[WC] InSc₅N₆ (C2/m), biaxially strained by +1% in the (100) plane, cell otherwise fixed: theoretical lowest direct bandgap = 1.255 eV
[r²SCAN] NbNaO₃ (R3c): theoretical lowest direct bandgap = 3.330 eV [experiment: NbNaO3 (Pbcm): smallest direct gap = 4.45 eV (295 K, spectroscopic ellipsometry)]
[RPBE] high-temperature clinoenstatite (MgSiO₃), +1% [100] uniaxial strain, lateral dimensions fixed: theoretical lowest direct bandgap = 4.941 eV [experiment: unstrained MgSiO3 (enstatite, Pbca): band gap = 8.8 eV (300 K, normal-incidence specular reflectance)]
[HSE06@PBE] TaNbO5 (Pm), +1% uniaxial strain along [001]: theoretical lowest direct bandgap = 4.338 eV
[r²SCAN] Mg3CdS4 (P-6m2): theoretical lowest direct bandgap = 2.516 eV
[PBE0@PBE] t-HfO₂: theoretical lowest direct bandgap = 7.332 eV [experiment: HfO2 (phase not stated): smallest direct gap = 5.9 eV]
[GW (G0W0@LDA)] 3C-SiC: theoretical lowest direct bandgap = 5.681 eV [experiment: smallest direct gap = 6.0 eV (cubic, 300 K)]
[mBJ] Be₄CdS₅ (R3m): theoretical lowest direct bandgap = 2.666 eV
[GGA-PBE] TiZrPb₂O₆ (Imm2), shear strain of +2.25% between the [001] and [010] directions: theoretical lowest direct bandgap = 2.735 eV
[HSE] SnHfO₄ (Cmmm): theoretical lowest direct bandgap = 3.778 eV
[B3PW91] SiGe (Pmna): theoretical lowest direct bandgap = 1.631 eV
[HSE06@PBE] Al₂GaBN₄ (Pmm2): theoretical lowest direct bandgap = 3.412 eV